Calculated properties

We ran DFT (r2SCAN) on Si substituting for Al (site 4 of 7) in Ru2Pt5AgAl7 (space group Cm) (1 in 21) and found that its substitution energy is 0.04 eV.

We ran DFT (PBEsol) on a Sn atom occupying a Mg lattice site (next to 2 Ga, 8 Mg and 2 Zn) in orthorhombic Mg6ZnGa (space group #69) (substitution level 1/24) (remark: doubtful: it relaxed to a cell whose proportions differ from the given one's by over 8%) and found that its substitution energy is -0.21 eV.

When a trigonal SrAu2AgZn2(10-10) slab (space group #164) (3.9 Å thick film) is calculated with DFT (r2SCAN), the theoretical band gap is 0.00 eV.

We ran DFT (r2SCAN) on an In atom occupying a Sn lattice site in orthorhombic Y5Ga2Sn (space group #69) (substitution level 1/4) and found that its electronic density of states near the Fermi level (within about 0.4 eV) is 0.879 states/eV per atom.

When MnCoFe6Pd2Ni2 (space group Pm) is calculated with MACE-MPA-0 (machine-learned potential), the volume is 12.4 Å3/atom.

When a neutral Te-site vacancy in a sheet of LaTe2S (32 atoms per supercell) is calculated with DFT (r2SCAN) (remark: doubtful), the work function is 5.02 eV.

We ran DFT (r2SCAN) on P substituting for As (next to 2 Al and 2 B) in Al2BAs3 (space group Imm2) (1 in 27) and found that its lattice constant a is 3.761 Å, its unit-cell edge length b is 11.41 Å, its c is 5.457 Å, its mean dopant–neighbour distance over the 4 closest atoms is 2.261 Å and its ΔV/V (per-atom volumes) is -0.475 %.

We ran DFT (r2SCAN) on Cd substituting for Ta in TaPd (space group P4/nmm) (1 in 16) and found that its electronic density of states near the Fermi level (within about 0.4 eV) is 0.468 states/eV per atom.

We ran DFT (LDA) on a hexagonal KCuTe(11-20) slab (space group #194) (11.0 Å thick film) and found that its electron affinity (EA) is 2.74 eV.

When a neutral Y-on-Co antisite (next to 1 Co) in orthorhombic Y3Co3In (space group #63) (42-atom supercell, referenced to the pure elements) is calculated with PET-OMat-S (machine-learned potential), the defect formation enthalpy ΔHf is 1.87 eV.

We ran DFT (PBEsol) on monoclinic calcium wolframate (space group #13) and found that its theoretical band gap is 3.39 eV.

When a monoclinic AgGaSTe(010) slab (space group #9) (4.2 Å thick film) is calculated with DFT (r2SCAN), the electron affinity (EA) is 3.43 eV.

When the (100) surface of AgSbS2 (space group Pnma) (9.3 Å film) is calculated with HISS, the electron affinity (EA) is 4.54 eV.

When a neutral Mg-site vacancy (site 3 of 3) in monoclinic Mg5VO6 (space group #12) (36 atoms per supercell) is calculated with TASK, the net spin magnetisation per cell is 7.001 μ_B and the maximum atom-resolved spin moment is 2.295 μ_B.

We ran BEEF-vdW on monoclinic Rh2In9 (space group #14) (remark: doubtful: it includes the strain energy of another functional's geometry) and found that its formation enthalpy is -0.16 eV/atom.

We ran DFT (r2SCAN) on a neutral Cu-on-P antisite (10-fold site) in monoclinic Cs3RbCu2P2 (space group #6) (32-atom supercell, referenced to the pure elements) and found that its defect formation enthalpy ΔHf is 3.75 eV.

We ran hybrid DFT (HSE06) on an orthorhombic thallous triiodide(010) slab (space group #62) (12.4 Å thick film) and found that its theoretical band gap is 2.60 eV.

When Nb5Ir4Pd (space group P4/mmm) is calculated with mBEEF (remark: doubtful: it includes the strain energy of another functional's geometry), the formation enthalpy is -0.54 eV/atom.

We ran DFT (r2SCAN) on a Rb atom occupying a Tl lattice site (8-fold site) in tetragonal Tl3CoCl5 (space group #140) (substitution level 1/12) and found that its lattice constant a is 8.428 Å, its c is 14.43 Å, its mean dopant–neighbour distance over the 8 closest atoms is 3.316 Å and its ΔV/V (per-atom volumes) is 0.673 %.

We ran DFT (r2SCAN) on Th3N4 (space group R-3m) and found that its lattice constant a is 3.874 Å and its c is 27.46 Å. As measured, Th3N4 (R-3m) has a = 3.871, c = 27.385 Å (hR7).

We ran hybrid DFT (HSE06) on rhombohedral LaFeO3 (space group R-3c) (remark: doubtful: it includes the strain energy of another functional's geometry) and found that its formation enthalpy is -2.72 eV/atom. In experiments on LaFeO3 (Pnma), the formation enthalpy is -1351 kJ/mol (compiled experimental thermochemistry).

When an orthorhombic Ti2RuCoSi2(100) slab (space group #31) (7.6 Å thick film) is calculated with HSEsol, the work function is 4.46 eV.

When a monoclinic Na2HOBr(010) slab (space group #11) (3.7 Å thick film) is calculated with DFT (PBEsol) (remark: doubtful: this method may have relaxed the cell to another structure than the given one), the electron affinity (EA) is 2.20 eV.

We ran DFT (r2SCAN) on an orthorhombic Sc3CoAg2(010) slab (space group #65) (13.7 Å thick film) and found that its electronic density of states near the Fermi level (within about 0.2 eV) is 0.765 states/eV per atom.